Computed values

Calculations on FePtSi [Pnma] with r2SCAN meta-GGA yield a formation enthalpy of -0.42 eV atom⁻¹.
Calculations on Cs2MnI6 [Fm-3m] with r2SCAN+U+rVV10 yield a maximum local magnetic moment of 4.15 μ_B, a net magnetization of 0.10 T, an abs((N_↑ − N_↓)/(N_↑ + N_↓)) at E_F of 58 % and an energy of the lowest non-ferromagnetic order relative to the ferromagnetic state of 44 meV per magnetic atom.
With r2SCAN+rVV10, we obtain for ordered Sn0.5Ge0.5S [P63mc] a cell volume per atom of 23.6 Å^3/atom.
Calculations on KBePO4 [P31c] with HSE06 hybrid DFT yield a calculated E_g (direct) of 7.38 eV.
Calculations on manganese sesquioxide [C2/c] with HSE06 hybrid DFT yield a net magnetic moment μ of 0.00 μ_B/atom.
With r2SCAN+U+rVV10, we obtain for Li3V2Mo4O11 [C2/m] a formation enthalpy of -2.09 eV atom⁻¹.
When RhSb (Pnma) is measured, the volume is 18.23 Å³/atom (diffraction). With DFT (PBE), we obtain for RhSb [Pnma] a cell volume per atom of 19.0 Å^3/atom.
Calculations on K3Au3Bi2 [Pmmn] with r2SCAN+rVV10 yield a net magnetic moment μ of 0.00 μ_B/atom.
Calculations on Sc4B3C4 [Cmmm] with r2SCAN meta-GGA yield a G-modulus of 52 GPa and a Young's modulus of elasticity of 140 GPa.
Calculations on ordered FeSe1.5S0.5 [P21] with r2SCAN meta-GGA yield a K_0 of 130 GPa.
Calculations on UOs2Si2 [I4/mmm] with r2SCAN meta-GGA yield a G-modulus of 101 GPa and a Young's modulus of elasticity of 258 GPa.
With r2SCAN+D4, we obtain for As3PTeS4 [P21/m] a formation enthalpy of -0.12 eV atom⁻¹.